{"compound": "tetragonal BAl3As4", "space_group": "P-4m2, no. 115", "method": "GFN1-xTB (tight binding)", "cell volume per atom [Å³ per atom]": 19.3}
{"compound": "tetragonal HfSiSe", "space_group": "P4/nmm, no. 129", "method": "PET-MAD-S 1.6 (machine-learned potential)", "cell volume per atom [Å³ per atom]": 18.5, "lab value": "volume 18.27 Å³/atom (diffraction)"}
{"compound": "beta-Fe2PO5", "space_group": "I4_1/amd, no. 141", "system": "+1% isotropic strain within the (001) plane", "method": "DFT-PBEsol", "cell volume per atom [Å³ per atom]": 11.2, "lab value": "unstrained Fe2PO5 (I41/amd): volume 11.08 Å³/atom (293 K, diffraction)"}
{"compound": "rhombohedral Li2TaNbO6", "space_group": "R-3, no. 148", "method": "PET-OMat-S (machine-learned potential)", "cell volume per atom [Å³ per atom]": 11.0}
{"compound": "rhombohedral Sr3Bi2O8", "space_group": "R-3m, no. 166", "method": "WC", "cell volume per atom [Å³ per atom]": 16.9}
{"compound": "tetragonal Sr2YSbO6", "space_group": "I4/m, no. 87", "method": "DFT-PBE", "cell volume per atom [Å³ per atom]": 14.5}
{"compound": "SnO2", "space_group": "P63mc", "method": "DFT (LDA)", "cell volume per atom [Å³ per atom]": 12.4, "lab value": "SnO2 (P42/mnm): volume 11.92 Å³/atom (diffraction)"}
{"compound": "rhombohedral Ba2LaTaO6", "space_group": "R-3, no. 148", "method": "SevenNet-l3i5 (machine-learned potential)", "cell volume per atom [Å³ per atom]": 16.6}
{"compound": "tetragonal CsRbSnI6", "space_group": "P4_2/mmc, no. 131", "method": "DFT-PBEsol", "cell volume per atom [Å³ per atom]": 42.3}
{"compound": "SrZn2Ge2", "space_group": "I4/mmm", "system": "at 1.5 GPa", "method": "DFT-PBEsol", "cell volume per atom [Å³ per atom]": 19.5}
{"compound": "δ-Ni2Al3", "method": "DFT (r2SCAN)", "cell volume per atom [Å³ per atom]": 13.5}
{"compound": "trigonal ordered In0.5Al0.5Sb", "space_group": "P3m1, no. 156", "method": "PET-OMat-S+D3(BJ) (machine-learned potential)", "cell volume per atom [Å³ per atom]": 32.0}
{"compound": "fcc Fe", "space_group": "Fm-3m", "method": "SevenNet-l3i5 (machine-learned potential)", "remark": "not the ground state", "cell volume per atom [Å³ per atom]": 10.7, "lab value": "volume 11.58 Å³/atom (diffraction)"}
{"compound": "triclinic PtFe3Mn4O12", "space_group": "P-1, no. 2", "method": "PBE+U", "cell volume per atom [Å³ per atom]": 10.7}
{"compound": "TiIrPd2Si4", "space_group": "Pm", "method": "DFT-PBEsol", "cell volume per atom [Å³ per atom]": 14.1}
{"compound": "orthorhombic ordered Ta5Ge2.5Si0.5", "space_group": "Fmm2, no. 42", "system": "-1.2% isotropic strain within the (001) plane", "method": "MACE-MPA-0 (machine-learned potential)", "cell volume per atom [Å³ per atom]": 16.2}